Calculated properties

| compound | space group | case | expt. | method | result |
|---|---|---|---|---|---|
| RuAlN2 | P-4m2 | - | - | GGA-PBEsol | electronic density of states near the Fermi level (within about 0.2 eV) 0.650 states/eV per atom; Fermi velocity averaged over the Fermi surface 2.548 10⁵ m/s; spin polarisation in the vicinity of the Fermi level -57.96 %; shear modulus (VRH average) 71.83 GPa; Hill-averaged Young's modulus 195.0 GPa; second-order elastic constant C11 313.5 GPa |
| cubic BAs | F-43m | +2.4% uniaxial strain along [111] | unstrained BAs (F-43m): volume = 13.63 Å³/atom (diffraction) | GGA-PBEsol | V/N 13.9 Å3/atom |
| ZrNi2Si2 | I4/mmm | - | - | GGA-PBEsol | formation energy per atom -0.90 eV/atom |
| B2 SiOs | - | - | - | DFT-LDA | electronic density of states near the Fermi level (within about 0.2 eV) 0.131 states/eV per atom |
| rock-salt strontium monotelluride | Fm-3m | - | - | PET-OMAD-S (machine-learned potential) | V/N 36.1 Å3/atom |
| hexagonal diamond elemental silicon | - | at 2 GPa | Si (phase not stated) at ambient pressure: smallest direct gap = 3.4 eV (4.2 K, at Γ point) | mBJ | calculated direct gap Eg,dir 1.806 eV |
| MgZnO2 | P3m1 | +2% biaxial strain in the (0001) plane, other dimensions held | - | rigid-ion Morse (force field) | E_strain 8.866 meV per atom; half-trace of the in-plane stress tensor (compression negative) 5.718 GPa |
| Ga₂SbN | P-4m2 | - | - | GGA-PBEsol | theoretical density 6.068 g/cm^3; mean distance to the closest neighbouring atom 2.186 Å; mean Sb–neighbor distance (4 nearest neighbors) 2.753 Å; mean N–neighbor distance (4 nearest neighbors) 1.997 Å |